First-principles data

Q: What does r2SCAN with spin-orbit coupling give for RuTe2 (space group Pa-3) (temperature: 600, doping: 21)?
A: The (S²σ)_max for electron doping (CRTA, τ = 10 fs, T = 600 K) is 5.5 μW/(cm K²), the maximum n-type power factor along the best axis at 600 K (τ = 10 fs) is 5.5 μW/(cm K²), the conductivity effective mass m*c at 600 K for a hole concentration of 10²¹ cm⁻³ is 3.71 m_e, the (S²σ)_max for hole doping (CRTA, τ = 10 fs, T = 600 K) is 47.9 μW/(cm K²) and the peak thermoelectric power factor (PF) for holes along the most favourable axis at 600 K with a constant relaxation time of 10 fs is 47.9 μW/(cm K²).

Q: What does r2SCAN meta-GGA give for La3NaO4 (space group Pm-3m)?
A: The spectral width of the transparent region above the lowest plasmon frequency is 0.49 eV, the spectral bandwidth of optical hyperbolicity is 0.00 eV, the C*ab is 78, the CIE L* is 70, the a* (+ red, − green) is 21 and the b* is 75.

Q: What does r2SCAN meta-GGA give for MgAlCH (space group R-3m) (temperature: 300)?
A: The largest principal value of the r2SCAN BTE lattice thermal conductivity tensor at 300 K is 9.63 W/m·K, the average lattice thermal conductivity κL at 300 K without isotope scattering (Boltzmann transport equation, r2SCAN) is 8.97 W/m·K, the relative weight of four-phonon processes in the scattering of heat-conducting phonons at 300 K (r2SCAN Boltzmann transport) is 10.2 %, the phonon MFP at 50% of cumulative κL at 300 K from the Boltzmann transport equation with r2SCAN is 12.8 nm, the r2SCAN phonon thermal conductivity in the a direction at 300 K from Boltzmann transport theory is 9.63 W/m·K and the phonon thermal conductivity along b at 300 K from r²SCAN Boltzmann transport calculations is 9.63 W/m·K.

Task: estimate the HSE06 hybrid DFT result for K2V3O8 (space group P21212) (remark: the magnetic order is undecided).
Answer: magnetization M 0.08 μB/atom

Task: estimate the r2SCAN meta-GGA result for Al19Fe7Ga5 (space group R-3).
Answer: bulk modulus K 133 GPa

Q: What does HSE06 hybrid DFT give for Dy2LiO6Ta (space group P2_1/c) (remark: 4f levels left out)?
A: The theoretical bandgap is 5.72 eV.

Q: What does HSEsol give for Li3TaZn2As4 (space group P-42m) (no spin)?
A: The E_form is -0.56 eV/atom.

Q: What does r2SCAN+rVV10 give for Hf3Ni3Bi3Sb (space group R3c)?
A: The average volume per atom is 19.3 Å³ per atom.

Task: estimate the HSE06 hybrid DFT result for cubic AlLaO3 (space group Pm-3m).
Answer: magnetization M 0.00 μB/atom

Q: What does r2SCAN meta-GGA give for MoN2Ti (space group Pmmn)?
A: The average volume per atom is 9.7 Å³ per atom.

Task: estimate the r2SCAN+rVV10 result for the (10-2) surface of S7Tm5 (space group C2/m).
Answer: surface energy γ 0.79 J m-2

Q: What does r2SCAN+rVV10 give for Sc3GeTe2 (space group Immm)?
A: The E_form is -1.26 eV/atom.

Q: What does HSE06 with spin-orbit coupling where it matters, averaged at 300 K give for TiSn3O6 (space group R3)?
A: The avg. mh* at the HSE06 level is 0.51 m_e.

Task: estimate the GGA-PBEsol result for the (201) surface of Ca5RhSm2 (space group C2/m).
Answer: surface energy γ 0.56 J m-2

Task: estimate the r2SCAN+rVV10 result for the (010) surface of CdI6Zn2 (space group Pc).
Answer: surface energy γ 0.27 J m-2

Task: estimate the r2SCAN+rVV10 result for the (001) surface of Na3O7W2 (space group P4_2/mnm).
Answer: work function φ 2.32 eV

Q: What does r2SCAN+rVV10 give for Al5C4OSc (space group R3m)?
A: The average volume per atom is 11.5 Å³ per atom.

Q: What does r2SCAN meta-GGA give for BaO7Si2Ti (space group P4bm)?
A: The theoretical density is 3.81 g/cm³, the energy relative to competing phases is 21 meV/atom and the energy of cohesion is 6.48 eV/atom.

Q: What does GGA-PBEsol give for AlNb2V3 (space group R-3m)?
A: The average volume per atom is 14.9 Å³ per atom.

Q: What does GGA-PBEsol give for Ge2Ni (space group Fm-3m)?
A: The theoretical density is 7.44 g/cm³, the energy relative to competing phases is 16 meV/atom and the DOS at the Fermi level is 0.36 per eV per atom.

Task: estimate the r2SCAN meta-GGA result for Al2Cs4O6 (space group P-1).
Answer: theoretical bandgap 2.47 eV

In the lab, HgS (phase not stated) shows a cohesive energy of 398.3 kJ/mol (enthalpy of atomisation at 298 K). In the lab, HgS (trigonal, red, P3121) shows a density of 8.1 g/cm³ (293 K).
Q: What does r2SCAN+rVV10 give for HgS (space group Pnma)?
A: The theoretical density is 7.93 g/cm³, the energy relative to competing phases is 25 meV/atom and the energy of cohesion is 2.13 eV/atom.

Task: estimate the r2SCAN+rVV10 result for Cd4Mg3SnTe8 (space group R3m).
Answer: average volume per atom 35.1 Å³ per atom

Task: estimate the HSE06 hybrid DFT result for Mg2Se4Si (space group I-4).
Answer: theoretical Eg^dir 3.36 eV

Q: What does r2SCAN+DMFT at 600 K with no U on the anions and a fixed double counting, paramagnetic, from the conductivity under 0.5 eV give for Li3Mn5Te8 (space group P-4m2) (double counting: fixed, bands: r2scan, kelvin: 600, wavelength: 5000)?
A: The ħω_p (DMFT, σ(ω) integrated from 0 to 0.5 eV) is 2.09 eV.

Q: What does r2SCAN meta-GGA give for the (310) surface of CSc3Zn (space group Pm-3m)?
A: The work function φ is 3.18 eV.

Experiment gives LiNiO2 (R-3m) a band gap of 0.4 eV (powder).
Q: What does r2SCAN+U give for LiNiO2 (space group P21/m)?
A: The theoretical bandgap is 0.79 eV.

Q: What does r2SCAN, harmonic give for LiO2 (space group R-3m)?
A: The r²SCAN maximum phonon frequency ω_max is 1283 cm-1, the DFT (r2SCAN) frequency of the lowest-lying period-doubling lattice mode (imaginary taken as negative) is 89 cm-1, the edge wavenumber ratio ν_high/ν_low for the first gap in the r2SCAN lattice vibration spectrum (1 in the absence of a gap) is 2.22 and the volumetric lattice heat capacity CV/V at 298 K from r2SCAN harmonic phonons is 3.55 MJ/(m³·K).

Experimentally, SSn (Pnma) has a shear modulus of 23.1 GPa (at room temperature, from the speeds of sound, on a sintered polycrystal) and a Young's modulus of 39.6 GPa (ultrasonic pulse echo).
Q: What does r2SCAN+rVV10 give for alpha-SSn (space group Pnma)?
A: The rigidity modulus is 22 GPa and the modulus of elasticity in tension is 54 GPa.

Q: What does r2SCAN, from the Fermi surface give for CCd2Ga (space group P-31m)?
A: The ⟨ħω_p⟩ is 4.33 eV.

Task: estimate the r2SCAN meta-GGA result for GeOTm (space group P-3m1) (remark: 4f moments left out).
Answer: magnetization M 0.00 μB/atom

Q: What does Boltzmann equation in PET-MAD, on a structure that the potential relaxed and DFT didn't give for ClCsI4Sr2 (space group Cmcm) (temperature: 300)?
A: The directionally averaged lattice contribution to the thermal conductivity at 300 K (MLFF + BTE) is 0.50 W/m·K, the maximum directional lattice thermal conductivity κ_lat at T = 300 K (BTE with MLIP force constants) is 0.75 W/m·K, the lattice thermal conductivity along the least conductive direction at 300 K (BTE, machine-learned potential) is 0.29 W/m·K, the lattice thermal conductivity anisotropy ratio κ_max/κ_min at 300 K (BTE, machine-learned potential) is 2.57, the direction-averaged LTC in the isotopically pure limit at 300 K (MLP-based phonon BTE) is 0.50 W/m·K and the average fractional linewidth Γ/ω at T = 300 K from the phonon BTE with an ML potential is 4.38 %.